Calculated properties

C13H6F5N (P-1) by r2SCAN+rVV10 shifted to the HSE06 gap -> refractive index n at 48° from [010] (λ = 589 nm) 1.48, RI at 589 nm (vibration direction 34° from a) 1.92, n at 589 nm along the indicatrix axis 19° from the crystallographic c axis 2.53
dipotassium selenate (Pnma) by r2SCAN shifted to the HSE06 gap -> RI at 589 nm (along a) 1.62, b-axis refractive index at 589 nm 1.61, index of refraction along c at a wavelength of 589 nm 1.61 [measured: refractive index = 1.545 (at 589 nm, greatest principal value), refractive index = 1.545 (orthorhombic, at 589 nm, greatest principal value, 298 K)]
sodium plutonium vanadium chloride (NaPuVCl6) (P-31c) by r2SCAN+U+rVV10 shifted to the HSE06 gap -> ordinary index n_o at 589 nm (E ⊥ c) 1.83, index of refraction along c at a wavelength of 589 nm 1.75
Sc3WO7 (C2221) by r2SCAN+U shifted to the HSE06 gap -> RI at 589 nm (along a) 2.40, b-axis refractive index at 589 nm 2.42, index of refraction along c at a wavelength of 589 nm 2.29